At the DFT (PBE) level, B2 YZn (Pm-3m, #221) shows a stiffness matrix element C44 of 43.56 GPa, an orientationally averaged unscreened plasma frequency of 4.151 eV, a (ρλ)_avg over directions of 10.70 10⁻¹⁶ Ω m², a Poisson's ratio ν_H in the Hill approximation of 0.269, a polycrystalline longitudinal elastic wave velocity v_l of 4.333 km s⁻¹ and an isotropic aggregate V_S of 2.436 km s⁻¹. Experimentally, it has a C44 of 47.3 GPa (single crystal, single-crystal measurement).